Computed values

| formula | symmetry | system | theory | remark | result | experiment |
|---|---|---|---|---|---|---|
| D019 Ni₃In | - | uniaxially strained by -0.8% along [11̄00] | r²SCAN | - | wavenumber of the lowest-lying optical phonon at the Brillouin zone centre (negative if imaginary) 85.16 cm-1 | - |
| ScAu₄ | I4/m, No. 87 | uniaxial strain ∥ [110]: +2.4%, transverse dimensions constant | HSE | - | wavenumber of the lowest-lying optical phonon at the Brillouin zone centre (negative if imaginary) 69.16 cm-1 | - |
| MgCd₂Se₃ | P6₃mc, No. 186 | - | GGA-PBEsol | - | atomic volume 27 Å3/atom | - |
| In₃NAsSb | P3m1, No. 156 | - | GGA-PBEsol | doubtful | phonon-limited basal-plane resistivity at room temperature 87.67 uOhm cm; c-axis resistivity due to electron-phonon scattering at room temperature 247.8 uOhm cm; λep 0.422; electronic mean free path ℓ at room temperature 5.825 nm | - |
| Mo2C | P-3m1 | - | RPA@r2SCAN | - | ΔHf -0.1 eV per atom | Mo2C (cph metal sublattice): formation enthalpy -46 kJ/mol (298 K) |
| Mg₄IrCuSn₂ | P6̄m2, No. 187 | - | PET-OMAD-S (machine-learned potential) | - | C44 29.63 GPa; Poisson's ratio (Hill) 0.331; aggregate compressional wave velocity VP 4.230 km s⁻¹; polycrystalline shear wave velocity 2.126 km s⁻¹; θD from the mean sound velocity 265.8 K | - |
| TiMo₅ | Cmmm, No. 65 | lattice parameters set to VMo₅ values | PBEsol+DMFT | - | largest screened d-shell local moment in the paramagnetic phase 0.024 μB; max. instantaneous d moment 1.746 μB; QP mass enhancement 1.098 | - |
| CuGaSiSe₄ | I4̄, No. 82 | - | PET-OMAD-S (machine-learned potential) | - | GH 26.85 GPa; isotropic Young's modulus in the Voigt–Reuss–Hill (VRH) scheme 66.91 GPa; C11 66.95 GPa; C12 25.10 GPa; C13 36.21 GPa; C33 67.71 GPa | - |
| SrCaLa₂Au | P4/mmm, No. 123 | lattice parameters set to SrCaLa₂Rh values | r²SCAN | - | near-Fermi-level density of states (DOS, window half-width ≈ 0.2 eV) 1.306 states/eV per atom; polarization-averaged intraband plasma energy 3.055 eV; unscreened plasma energy in the basal plane 3.147 eV; unscreened plasma frequency along c 2.861 eV; ⟨ρλ⟩ (orientational average) 18.68 10⁻¹⁶ Ω m²; resistivity–mean free path product in the basal plane 18.47 10⁻¹⁶ Ω m² | - |
| Zn₅SSe₄ | R3m, No. 160 | - | r2SCANh | - | calculated VBM–CBM gap 2.5 eV | ZnS0.2Se0.8 (P63mc): band gap 2.84 eV (nanostructure, UV-vis absorption edge) |
| InSbNAs | R3m | - | MACE-MPA-0 (machine-learned potential) | - | atomic volume 24 Å3/atom | - |
| CaLaIr | I4mm | - | GGA-PBEsol | - | atomic volume 28 Å3/atom | - |
| MnFe₂ZnN | P4/mmm, No. 123 | - | HSE | - | ΔHf -0.1 eV per atom | - |
| Mg₂LiGaS₄ | I4̄2m, No. 121 | - | r2SCAN+rVV10+SOC | - | calculated smallest direct gap 3.831 eV | - |
| HfIr₂Cu | I4/mmm, No. 139 | - | optB88-vdW | - | near-Fermi-level density of states (DOS, window half-width ≈ 0.2 eV) 0.720 states/eV per atom; average electron speed at the Fermi level 4.024 10⁵ m/s | - |
| CaMg2Bi2 | P-3m1 | +1.5% biaxial strain in the (0001) plane | DFT-LDA | - | strain energy 3.783 meV/atom; mean in-plane stress (negative in compression) 1.364 GPa | - |